Relaxed structures from a DFT study of interstitial Ar in InSe (R3m)

They can include metastable forms and reference structures, such as a clean host or a free molecule. Learned potentials proposed many of the starting structures, and made any amorphous part.

A periodic cell (ArIn24Se24), relaxed in r2SCAN+rVV10:
49
Lattice="-8.0384 2.3205 -8.4174 -2.0096 -8.1217 -8.4174 -10.048 1.1602 8.4174" pbc="T T T"
In -10.067 -5.819 -14.078
Se -10.122 -3.505 -12.778
Se -6.039 -5.833 -9.764
Se -8.051 -2.32 -9.789
Se -10.129 -5.838 -9.746
Se -12.037 -2.358 -9.474
In -8.092 -4.665 -8.556
In -9.986 -1.078 -8.48
In -16.084 -4.719 -8.331
In -12.043 -4.704 -8.311
In -14.072 -1.159 -8.223
In -8.109 -4.674 -5.792
In -3.986 -4.672 -5.794
In -6.024 -1.146 -5.773
In -12.009 2.149 -5.77
In -10.128 -1.056 -5.741
In -16.084 -4.698 -5.559
In -12.028 -4.648 -5.539
In -14.101 -1.19 -5.471
Se -6.047 -5.928 -4.687
Se -3.867 -2.259 -4.683
Se -8.128 -2.287 -4.63
Se -6.077 1.093 -4.368
Se -14.047 -5.836 -4.323
Se -9.986 -5.763 -4.285
Se -16.149 -2.368 -4.289
Se -11.995 -2.3 -4.323
Se -14.027 1.193 -4.345
Se -10.037 1.167 -4.326
Ar -5.996 -3.497 -3.004
Se -1.961 -1.155 -1.442
Se -14.027 -1.137 -1.365
Se -12.011 -4.65 -1.34
Se -9.967 -1.196 -1.301
Se -16.053 2.349 -1.315
Se -12.043 2.423 -1.306
Se -6.092 -1.118 -1.057
Se -8.091 -4.665 -1.017
In -11.987 0.051 -0.164
In -14.051 -3.485 -0.138
In -16.075 -0.003 -0.119
In -3.919 -0.034 -0.086
In -10.133 -3.449 0.09
In -8.113 0.068 0.112
In -11.883 0.094 2.604
In -10.1 -3.462 2.867
In -8.046 0.032 2.884
Se -10.068 -1.13 4.111
In -10.056 1.153 8.363

A periodic cell (ArIn24Se24, charge -2), relaxed in r2SCAN+rVV10:
49
Lattice="-8.0384 2.3205 -8.4174 -2.0096 -8.1217 -8.4174 -10.048 1.1602 8.4174" pbc="T T T"
In -10.092 -5.828 -14.074
Se -10.164 -3.467 -12.828
Se -7.966 -2.377 -9.973
Se -6.023 -5.736 -9.922
Se -10.073 -5.825 -9.677
Se -14.004 -5.675 -9.719
Se -11.941 -2.275 -9.423
In -7.991 -4.608 -8.595
In -9.749 -1.059 -8.399
In -16.051 -4.727 -8.328
In -12 -4.63 -8.315
In -13.92 -1.076 -8.122
In -4.105 -4.782 -5.845
In -8.076 -4.642 -5.83
In -6.208 -1.18 -5.841
In -10.477 -0.846 -5.704
In -11.981 1.745 -5.744
In -16.089 -4.721 -5.577
In -12.062 -4.636 -5.544
In -14.124 -1.205 -5.386
Se -6.123 -6.091 -4.777
Se -4.008 -2.314 -4.799
Se -8.322 -2.255 -4.696
Se -9.982 -5.761 -4.37
Se -6.069 1.045 -4.424
Se -14.063 -5.866 -4.334
Se -16.247 -2.391 -4.339
Se -12.12 -2.408 -4.17
Se -14.15 1.151 -4.209
Se -9.87 1.281 -4.083
Ar -6.083 -3.554 -3.009
Se -1.913 -1.152 -1.452
Se -11.98 -4.646 -1.342
Se -9.923 -1.164 -1.29
Se -13.974 -1.116 -1.337
Se -16.024 2.373 -1.319
Se -5.935 -1.085 -1.009
Se -8.026 -4.631 -0.891
In -14.061 -3.505 -0.19
In -16.103 -0.018 -0.192
In -11.946 0.077 -0.146
In -3.741 0.15 -0.007
In -10.124 -3.424 0.081
In -8.001 0.037 0.108
In -11.979 0.063 2.611
In -10.152 -3.434 2.832
In -8.047 -0.004 2.877
Se -10.123 -1.113 4.081
In -10.048 1.152 8.369

A periodic cell (ArIn24Se24), relaxed in r2SCAN+rVV10:
49
Lattice="-8.0384 2.3205 -8.4174 -2.0096 -8.1217 -8.4174 -10.048 1.1602 8.4174" pbc="T T T"
In -9.971 -5.759 -13.931
Se -10.092 -3.411 -12.712
Se -6.131 -5.89 -9.777
Se -8.162 -2.366 -9.775
Se -10.096 -5.833 -9.588
Se -12.071 -2.382 -9.436
In -16.066 -4.669 -8.407
In -8.041 -4.643 -8.429
In -12.089 -4.719 -8.262
In -19.955 -4.568 -8.293
In -10.009 -1.196 -8.281
In -14.084 -1.172 -8.236
Se -4.025 -2.302 -6.055
In -4.024 -4.946 -5.873
In -6.32 -1.009 -5.856
In -16.081 -4.691 -5.612
In -8 -4.608 -5.637
In -12.062 -4.657 -5.491
In -14.089 -1.171 -5.473
In -10.025 -1.185 -5.507
In -12.075 2.359 -5.52
Se -14.096 -5.856 -4.289
Se -9.978 -5.767 -4.304
Se -5.995 -5.722 -4.316
Se -16.155 -2.362 -4.331
Se -7.964 -2.33 -4.287
Se -5.992 1.088 -4.293
Se -10.014 1.188 -4.321
Se -12.049 -2.328 -4.247
Se -14.064 1.171 -4.241
Ar -3.961 -2.301 -3.013
Se -11.963 -4.689 -1.353
Se -14.095 -1.182 -1.382
Se -9.958 -1.189 -1.347
Se -16.065 2.408 -1.349
Se -12.033 2.411 -1.326
Se -8.008 -4.627 -1.167
Se -6.092 -1.152 -1.034
Se -1.916 -1.112 -0.977
In -14.081 -3.594 -0.224
In -16.175 0.033 -0.207
In -12.008 0.019 -0.21
In -10.067 -3.455 0.006
In -8.123 0 0.15
In -4.035 0.041 0.124
In -11.774 0.165 2.559
In -10.096 -3.449 2.804
In -8.056 -0.003 2.926
Se -10.116 -1.156 4.136

A periodic cell (ArIn24Se24), relaxed in r2SCAN+rVV10:
49
Lattice="-8.0384 2.3205 -8.4174 -2.0096 -8.1217 -8.4174 -10.048 1.1602 8.4174" pbc="T T T"
In -9.99 -5.752 -14.05
Se -9.975 -3.488 -12.679
Se -11.945 -2.343 -9.773
Se -9.997 -5.784 -9.587
Se -8.027 -2.322 -9.516
Se -6.013 -5.865 -9.419
In -16.053 -4.74 -8.625
In -12.052 -4.605 -8.412
In -3.957 -4.67 -8.256
In -8.033 -4.641 -8.255
In -10.064 -1.171 -8.323
In -6.022 -1.113 -8.279
Se -16.136 -2.279 -6.041
In -16.062 -4.923 -5.854
In -13.806 -1.006 -5.874
In -12.091 -4.591 -5.612
In -3.994 -4.664 -5.484
In -8.05 -4.635 -5.49
In -10.039 -1.156 -5.539
In -6.048 -1.107 -5.504
In -12.05 2.3 -5.499
Se -10.11 -5.823 -4.337
Se -6.029 -5.812 -4.251
Se -14.092 -5.688 -4.266
Se -12.102 -2.284 -4.309
Se -3.979 -2.278 -4.318
Se -14.082 1.094 -4.3
Se -9.962 1.189 -4.323
Se -5.979 1.255 -4.306
Se -8.036 -2.304 -4.24
Ar -15.776 -2.346 -3.013
Se -8.053 -4.65 -1.371
Se -11.937 2.281 -1.35
Se -12.151 -4.659 -1.341
Se -10.014 -1.056 -1.332
Se -5.985 -1.058 -1.332
Se -16.143 2.246 -1.338
Se -2.019 -1.178 -1.18
Se -13.919 -1.084 -0.903
In -5.957 -3.451 -0.224
In -10.121 -3.426 -0.173
In -12.03 -6.942 -0.008
In -8.001 -0.02 0.019
In -4.025 -0.088 0.15
In -11.859 0.11 0.167
In -10.37 -3.28 2.597
In -8.028 -0.039 2.815
In -11.962 0.082 2.945
Se -9.995 -1.194 4.162

A periodic cell (ArIn24Se24), relaxed in r2SCAN+rVV10 with forces of up to 0.11 eV/Å left:
49
Lattice="-8.0384 2.3205 -8.4174 -2.0096 -8.1217 -8.4174 -10.048 1.1602 8.4174" pbc="T T T"
In -10.3 -5.693 -14.284
Se -10.049 -3.544 -12.78
Se -8.152 -2.391 -9.774
Se -9.972 -5.872 -9.741
Se -12.088 -2.29 -9.729
Se -6.065 -5.726 -9.31
In -16.088 -4.661 -8.621
In -12.008 -4.658 -8.586
In -14.117 -1.283 -8.351
In -10.068 -1.19 -8.411
In -8.173 -4.581 -8.287
In -16.081 -4.639 -5.87
In -6.094 -1.272 -5.852
In -11.935 -4.606 -5.817
In -3.974 -4.717 -5.671
In -14.116 -1.261 -5.586
In -10.033 -1.153 -5.633
In -8.106 -4.625 -5.525
In -12.112 2.251 -5.484
Se -6.224 1.199 -4.923
Se -13.975 -5.761 -4.677
Se -4.07 -2.383 -4.533
Se -6.025 -5.793 -4.384
Se -16.151 -2.45 -4.394
Se -12.028 -2.364 -4.406
Se -10.112 -5.818 -4.311
Se -8.014 -2.271 -4.344
Se -14.171 1.075 -4.332
Se -10.02 1.147 -4.333
Ar -4.244 0.244 -3.004
Se -12.09 -4.608 -1.44
Se -8.044 -4.626 -1.374
Se -14.071 -1.209 -1.408
Se -16.153 2.282 -1.354
Se -12.033 2.295 -1.399
Se -10.045 -1.192 -1.311
Se -2.109 -1.212 -1.25
Se -6.111 -1.229 -1.017
In -12.145 -6.913 -0.18
In -16.131 -0.097 -0.192
In -10.079 -3.536 -0.08
In -12.092 -0.025 -0.125
In -13.952 -3.432 0.009
In -8.142 0.007 0.074
In -4.043 -0.051 0.185
In -12.091 -0.047 2.648
In -10.085 -3.558 2.722
In -8.124 -0.015 2.841
Se -10.153 -1.235 4.009

A periodic cell (ArIn24Se24), relaxed in r2SCAN+rVV10:
49
Lattice="-8.0384 2.3205 -8.4174 -2.0096 -8.1217 -8.4174 -10.048 1.1602 8.4174" pbc="T T T"
In -10 -5.78 -14.044
Se -10.096 -3.437 -12.8
Se -6.155 -5.898 -9.804
Se -8.178 -2.389 -9.801
Se -10.117 -5.845 -9.588
Se -12.069 -2.43 -9.365
In -16.077 -4.665 -8.409
In -8.06 -4.658 -8.44
In -20.067 -4.636 -8.424
In -10.007 -1.182 -8.317
In -12.092 -4.765 -8.208
In -14.089 -1.178 -8.212
Se -3.895 -2.231 -6.033
In -4.013 -4.89 -5.932
In -6.265 -1.036 -5.913
In -7.995 -4.604 -5.65
In -16.065 -4.683 -5.617
In -12.027 2.36 -5.557
In -14.077 -1.17 -5.457
In -9.997 -1.146 -5.542
In -12.035 -4.639 -5.445
Se -5.965 -5.716 -4.366
Se -6.018 1.089 -4.374
Se -9.946 -5.745 -4.265
Se -16.146 -2.363 -4.324
Se -12.001 -2.291 -4.254
Se -7.945 -2.308 -4.332
Se -14.007 1.187 -4.256
Se -9.991 1.201 -4.323
Se -14.087 -5.811 -4.247
Ar -4.593 -2.664 -3.099
Se -11.968 -4.689 -1.375
Se -14.077 -1.176 -1.401
Se -16.065 2.396 -1.369
Se -9.97 -1.186 -1.316
Se -12.037 2.398 -1.294
Se -7.993 -4.627 -1.179
Se -2.031 -1.18 -1.182
Se -6.137 -1.131 -0.959
In -14.101 -3.594 -0.278
In -16.179 0.006 -0.258
In -12.019 0.012 -0.152
In -10.059 -3.471 -0.001
In -4.022 0.028 0.087
In -8.165 0.024 0.204
In -11.656 0.223 2.614
In -10.07 -3.443 2.795
In -8.022 0.019 2.969
Se -10.056 -1.177 4.177

A periodic cell (ArIn64Se64), relaxed in r2SCAN+rVV10:
129
Lattice="-16.0767 0 0 -8.0384 -13.9229 0 -8.0384 -4.641 16.8348" pbc="T T T"
In -20.099 -13.909 0.004
In -18.089 -10.428 0.024
In -14.073 -10.441 0.018
In -10.058 -10.429 0.012
In -6.032 -10.42 0.001
In -16.086 -6.95 0.02
In -12.056 -6.947 0.02
In -14.072 -3.472 0.015
In -16.15 -13.864 0.132
In -12.003 -13.868 0.113
In -20.088 -7.033 0.138
In -8.053 -7.022 0.129
In -18.012 -3.435 0.123
In -10.128 -3.433 0.13
In -6.039 -3.47 0.235
In -24.119 -13.908 2.778
In -20.104 -13.908 2.79
In -22.111 -10.426 2.788
In -18.09 -10.429 2.811
In -14.069 -10.441 2.804
In -10.054 -10.434 2.799
In -16.084 -6.946 2.806
In -12.055 -6.949 2.806
In -14.074 -3.468 2.801
In -16.119 -13.895 2.898
In -12.026 -13.896 2.881
In -20.101 -6.99 2.903
In -8.041 -6.99 2.897
In -18.052 -3.446 2.889
In -10.089 -3.447 2.897
In -6.036 -3.471 2.984
Se -18.137 -15.046 4.147
Se -14.068 -15.023 4.142
Se -10.009 -15.045 4.135
Se -20.109 -11.592 4.061
Se -16.082 -11.555 4.11
Se -12.057 -11.56 4.105
Se -8.038 -11.595 4.054
Se -18.056 -8.129 4.114
Se -14.07 -8.113 4.056
Se -10.083 -8.137 4.107
Se -8.087 -4.654 4.148
Se -20.055 -4.649 4.142
Se -16.046 -4.645 4.11
Se -12.1 -4.646 4.107
Se -14.076 -1.141 4.056
Se -6.034 -8.158 4.15
Se -16.12 -13.929 7.072
Se -12 -13.928 7.069
Se -18.122 -10.452 7.089
Se -9.997 -10.454 7.08
Se -14.061 -10.449 7.072
Se -20.127 -6.981 7.08
Se -7.993 -6.981 7.078
Se -16.086 -6.936 7.069
Se -12.035 -6.938 7.069
Se -6.024 -3.469 7.141
Se -18.07 -3.418 7.073
Se -14.057 -3.418 7.083
Se -10.047 -3.417 7.073
Se -24.094 -13.9 7.152
Se -20.098 -13.899 7.157
Se -22.098 -10.442 7.158
In -14.059 -12.809 8.263
In -16.093 -9.277 8.297
In -12.025 -9.282 8.292
In -18.125 -5.758 8.272
In -14.06 -5.76 8.296
In -9.994 -5.758 8.268
In -24.102 -16.229 8.396
In -20.09 -16.229 8.399
In -16.081 -16.222 8.389
In -12.038 -16.223 8.384
In -22.097 -12.748 8.438
In -18.076 -12.743 8.407
In -10.039 -12.745 8.398
In -20.086 -9.271 8.408
In -8.035 -9.273 8.403
In -6.021 -5.803 8.391
In -14.057 -12.903 11.017
In -18.204 -5.712 11.027
In -9.912 -5.711 11.023
In -16.11 -9.286 11.059
In -12.009 -9.291 11.054
In -14.06 -5.739 11.059
In -28.112 -16.224 11.171
In -24.111 -16.234 11.186
In -20.086 -16.234 11.188
In -16.079 -16.225 11.176
In -26.123 -12.748 11.188
In -22.098 -12.747 11.218
In -18.068 -12.742 11.196
In -24.114 -9.262 11.193
In -20.082 -9.259 11.197
In -22.097 -5.799 11.177
Se -14.059 -10.568 12.161
Se -16.183 -6.877 12.179
Se -11.933 -6.88 12.169
Se -16.047 -13.911 12.437
Se -12.067 -13.913 12.435
Se -10.064 -10.418 12.445
Se -20.079 -6.927 12.442
Se -8.039 -6.93 12.438
Se -18.087 -3.48 12.438
Se -14.061 -3.488 12.444
Se -10.032 -3.481 12.437
Se -6.018 -3.465 12.424
Se -24.118 -13.916 12.466
Se -20.076 -13.914 12.466
Se -22.098 -10.415 12.469
Se -18.055 -10.412 12.452
Ar -14.052 -8.122 13.876
Se -28.133 -16.226 15.576
Se -24.128 -16.245 15.597
Se -20.1 -16.244 15.588
Se -16.084 -16.225 15.573
Se -26.142 -12.751 15.597
Se -22.109 -12.754 15.593
Se -18.077 -12.745 15.594
Se -14.071 -12.715 15.616
Se -24.126 -9.266 15.592
Se -20.09 -9.261 15.595
Se -22.108 -5.794 15.573
Se -18.069 -5.802 15.613
Se -10.08 -5.807 15.6
Se -16.136 -9.294 15.849
Se -14.082 -5.735 15.848
Se -12.01 -9.303 15.866
In -16.088 -18.554 16.826

A periodic cell (ArIn24Se24), relaxed in HSE06:
49
Lattice="-8.0384 2.3205 -8.4174 -2.0096 -8.1217 -8.4174 -10.048 1.1602 8.4174" pbc="T T T"
In -10.067 -5.818 -14.084
Se -10.116 -3.506 -12.803
Se -8.053 -2.323 -9.756
Se -10.124 -5.839 -9.717
Se -6.037 -5.83 -9.746
Se -12.043 -2.358 -9.455
In -8.085 -4.669 -8.548
In -9.997 -1.088 -8.474
In -16.086 -4.717 -8.331
In -12.044 -4.701 -8.316
In -14.078 -1.16 -8.218
In -8.097 -4.669 -5.788
In -3.984 -4.67 -5.795
In -6.029 -1.14 -5.779
In -12.012 2.167 -5.762
In -10.119 -1.067 -5.736
In -16.084 -4.695 -5.565
In -12.025 -4.644 -5.547
In -14.103 -1.186 -5.472
Se -6.04 -5.917 -4.699
Se -3.883 -2.26 -4.701
Se -8.119 -2.286 -4.643
Se -12.001 -2.299 -4.35
Se -6.074 1.1 -4.394
Se -14.024 1.191 -4.362
Se -10.038 1.163 -4.356
Se -14.041 -5.828 -4.349
Se -9.983 -5.763 -4.316
Se -16.148 -2.366 -4.319
Ar -5.996 -3.502 -2.995
Se -1.974 -1.154 -1.402
Se -12.011 -4.649 -1.311
Se -9.974 -1.191 -1.283
Se -14.025 -1.141 -1.341
Se -16.054 2.349 -1.296
Se -12.046 2.411 -1.281
Se -6.089 -1.129 -1.051
Se -8.091 -4.667 -1
In -11.991 0.044 -0.151
In -14.053 -3.488 -0.136
In -16.071 -0.003 -0.122
In -3.94 -0.026 -0.081
In -10.126 -3.446 0.088
In -8.103 0.055 0.106
In -11.902 0.09 2.612
In -10.101 -3.465 2.857
In -8.032 0.033 2.872
Se -10.057 -1.129 4.072
In -10.054 1.153 8.367

A periodic cell (ArIn24Se24), relaxed in DD-RSH-CAM:
49
Lattice="-8.0384 2.3205 -8.4174 -2.0096 -8.1217 -8.4174 -10.048 1.1602 8.4174" pbc="T T T"
In -10.067 -5.818 -14.074
Se -10.116 -3.507 -12.792
Se -6.038 -5.829 -9.756
Se -8.053 -2.323 -9.766
Se -10.124 -5.839 -9.727
Se -12.042 -2.357 -9.462
In -8.085 -4.669 -8.556
In -9.996 -1.088 -8.482
In -16.086 -4.718 -8.339
In -12.044 -4.702 -8.324
In -14.078 -1.16 -8.225
In -8.098 -4.669 -5.781
In -3.983 -4.671 -5.787
In -6.029 -1.139 -5.772
In -12.012 2.166 -5.754
In -10.12 -1.067 -5.728
In -16.084 -4.695 -5.556
In -18.139 -1.145 -5.551
In -12.025 -4.643 -5.538
In -14.103 -1.186 -5.463
Se -6.04 -5.918 -4.692
Se -3.883 -2.26 -4.693
Se -8.119 -2.286 -4.636
Se -6.074 1.1 -4.384
Se -14.024 1.19 -4.353
Se -14.04 -5.828 -4.34
Se -9.983 -5.763 -4.307
Se -16.148 -2.366 -4.309
Se -12.001 -2.299 -4.34
Se -10.038 1.163 -4.346
Ar -5.996 -3.502 -2.994
Se -1.975 -1.154 -1.411
Se -14.026 -1.141 -1.351
Se -12.012 -4.648 -1.32
Se -9.975 -1.19 -1.293
Se -16.055 2.348 -1.305
Se -12.046 2.411 -1.291
Se -6.088 -1.128 -1.059
Se -8.091 -4.667 -1.007
In -11.992 0.044 -0.161
In -14.053 -3.488 -0.144
In -16.071 -0.003 -0.131
In -3.939 -0.025 -0.089
In -10.127 -3.445 0.079
In -8.103 0.055 0.097
In -11.901 0.091 2.62
In -8.031 0.033 2.881
Se -10.056 -1.129 4.081
In -10.055 1.153 8.358
